Computed values

- Ti2Ni7 (C2/m): MACE-MPA-0 (machine-learned potential) volume 12.1 Å³/atom
- Rh6IrPt (P4/mmm): HSE calculated bandgap 0.00 eV
- Ba2AlO4 (I4/mmm), on the lattice of Ba2InO4: GGA-PBEsol N(E) within ~0.2 eV of E_F 0.961 states/eV per atom
- C6Br3Cl3 (C2/c): rev-vdW-DF2 volume 20.5 Å³/atom
- MgZn2O3 (P3m1), [11-20] axis strained uniaxially by +2.4%: GGA-PBEsol (remark: doubtful) ε_s 8.7
- Ti3TaCo4Cu4 (Pmm2): GGA-PBEsol volume 12.4 Å³/atom
- RbErS2 (R-3m): GGA-PBEsol volume 26.1 Å³/atom; vs experiment: volume = 26.67 Å³/atom (293 K, diffraction)
- Pb4Cd2Te5Se (C2/m), -3% equibiaxial strain in (001), other strain components zero: HSE calculated lowest direct band-gap energy E_dir 0.596 eV, E_strain 18.84 meV atom⁻¹, half-trace of the in-plane stress tensor (compression negative) -3.399 GPa
- Gd6CoTe2 (P-62m), [0001] axis strained uniaxially by -3%: GGA-PBEsol N(E) within ~0.2 eV of E_F 1.165 states/eV per atom, spin polarization near E_F -18.78 %, maximum spin magnetic moment on a single atom 6.928 μ_B, E_strain 6.363 meV atom⁻¹, σ (uniaxial, tension positive) -2.711 GPa
- BaMg2LaFe (Imma), Imma ordering: GGA-PBEsol calculated bandgap 0.00 eV
- Hf5ZrS3 (R3): MS-B86bl E_f -0.98 eV/atom
- Sr2MgHg3 (Cm): GGA-PBEsol θ_D from the mean sound velocity 133.3 K
- Mo2O2ICl7 (P1), -1.5% equibiaxial strain in (100): r²SCAN+rVV10 volume 23.6 Å³/atom
- BaCa2Ag3O6 (C2/m): DFT-LDA volume 13.8 Å³/atom
- Li3AgCl4 (R3m): WC volume 21.7 Å³/atom
- C12H4N2Se2 (P-1), on the lattice of C12H4N2S2: HSE06+D3 calculated lowest direct band-gap energy E_dir 1.168 eV
- PtNb2Se6 (C2/m), at a pressure of 2 GPa: r²SCAN+D3(BJ) longest Nb–neighbour distance in the first coordination sphere 2.724 angstrom, volumetric strain -4.397 %
- Cr3HfCN3 (P4/mmm): PET-OMat-S (machine-learned potential) softest optical mode frequency at q = 0 (negative if unstable) -189.5 1/cm
- Ru2Co2Ni (I4mm): PET-OMat-S (machine-learned potential) G_VRH 121.1 GPa, Young's modulus (Voigt–Reuss–Hill average) 302.5 GPa, elastic stiffness constant C11 374.3 GPa, elastic stiffness constant C12 79.61 GPa, elastic stiffness constant C13 153.5 GPa, elastic stiffness constant C33 282.8 GPa
- HfVO4 (P-42_1m): TPSS N(E) within ~0.4 eV of E_F 0.348 states/eV per atom, spin polarization near E_F 99.74 %, maximum spin magnetic moment on a single atom 1.018 μ_B
- Cs2AgSnBr5Cl (I4mm): GGA-PBEsol elastic stiffness constant C33 49.87 GPa, elastic stiffness constant C44 9.80 GPa, Hill-averaged Poisson ratio 0.323, longitudinal acoustic velocity (polycrystalline average) 3.073 km/s, polycrystalline transverse sound velocity 1.570 km/s, θ_D from the mean sound velocity 164.1 K
- Ba6SnO8 (Fm-3m), fixed Sr6SnO8 cell: GGA-PBEsol B_0 162 GPa
- Ga3Al2N4P (R3m), at 6 GPa: vdW-DF2 calculated bandgap 0.00 eV
- Bi2GaSbTe6 (P1): HSE (remark: doubtful: it includes the strain energy of another functional's geometry) total energy with respect to the Pm configuration with 30% unlike-atom pairs -24.56 meV atom⁻¹